Computed values

compound, space group, case, expt., method, remark, result
Ni8Ir, I4/mmm, -, -, r²SCAN, -, density ρ 11.06 g cm⁻³; energy relative to the most stable decomposition products 10 meV atom⁻¹; E_coh 4.92 eV atom⁻¹; total DOS at the Fermi energy 1.01 per eV per atom
WTe4O5F20, "P-1, no. 2", -, -, r2SCAN+rVV10, -, shear modulus G 8 GPa; Young modulus 20 GPa
CaFe2O4-type SrY2O4(001) slab, -, -, -, "HSE06, as a correction to r2SCAN+rVV10", -, "HSE06 depth of the valence band maximum below the vacuum level 6.34 eV; E_vac − E_CBM (HSE06, most stable face) 1.04 eV"
La17MnSn6O36, "P1, no. 1", -, -, HSEsol, -, theoretical bandgap energy 1.44 eV
Sr3MgZn7, "Cmcm, no. 63", -, -, HSE, -, theoretical bandgap energy 0.00 eV
Al31Bi, Pm-3m, -, -, r²SCAN, -, E_f 0.06 eV atom⁻¹
HfTi3Si2(111) slab, "Fmm2, no. 42", -, -, r²SCAN, -, surface energy σ 2.24 J m-2
Zn5SeS4, "R3m, no. 160", -, -, r2SCAN+rVV10, -, mean atomic volume 19.9 Å³/atom
Cd31TiO16Te16, "C2, no. 5", -, -, r²SCAN, -, shear modulus G 15 GPa; Young modulus 40 GPa
Zn4BeS5(312) slab, "I-4, no. 82", against: water, -, r2SCAN+rVV10, -, E_vac − E_VBM (semilocal DFT) 6.43 eV; EA (semi-local DFT) 3.18 eV
TbNi2In, Pmma, -, -, r²SCAN, 4f moments left out, net magnetization 0.00 μB/atom
GaSb(BO3)2, C2, (10-1) surface, -, r²SCAN, -, surface energy σ 0.78 J m-2
TiP-type ZrP(10-10) slab, -, -, -, RPBE, -, E_ads(H) from RPBE -0.53 eV; E_ads(Cl) from RPBE -2.01 eV; RPBE adsorption energy difference E_ads(H) − E_ads(Cl) 1.48 eV
Na3HfNbSi3O12, Cc, (11-1) surface, -, r2SCAN+rVV10, -, surface energy σ 1.07 J m-2
MnCo5Al4, P4/mmm, -, -, r²SCAN, -, shear modulus G 124 GPa; Young modulus 304 GPa
La3HgN, "C2/m, no. 12", -, -, r²SCAN, -, E_f -0.94 eV atom⁻¹
Mg2O(OH)2, "P-3m1, no. 164", -, -, "a hybrid's calculation of manganese's light (HSE06 ΔSCF on r2SCAN+U's structure, scaled to measurement)", -, Mn²⁺ emission energy 1.529 eV
Ag2BeSiSe4, "I-4, no. 82", -, -, r²SCAN, -, high-frequency dielectric constant ε∞ (r2SCAN) 6.91
Sc5O6, "C2/m, no. 12", -, -, r²SCAN, -, bulk modulus K 166 GPa
Mg16Te8SeS7, "I-4, no. 82", -, -, HSEsol, -, E_f -1.26 eV atom⁻¹
Sr2Sc2O5, "C2/m, no. 12", pH: 7, -, "a Pourbaix diagram (r2SCAN, with tabulated energies of ions and oxides)", -, "Pourbaix decomposition energy at pH 7 and 1.23 V 0.50 eV atom⁻¹; fraction of atoms, not counting oxygen and hydrogen, that pass into solution or the gas phase at pH 7 and a potential of 1.23 V 50 %; Pilling–Bedworth ratio for the O-containing solids formed at pH 7 and 1.23 V 0.4"
Sc2Se3, Fddd, -, band gap = 2.13 eV, r²SCAN, -, theoretical bandgap energy 0.99 eV
B11 TiCu(001) slab, -, -, -, "BEEF-vdW, on RPBE's structures", -, BEEF-vdW hydrogen adsorption energy E_ads -0.24 eV; BEEF-vdW sulfur adsorption energy E_ads -2.10 eV; BEEF-vdW adsorption energy of H relative to that of S 1.85 eV
Ba7B4Se13, C2/c, -, -, r2SCAN+rVV10, -, E_f -1.54 eV atom⁻¹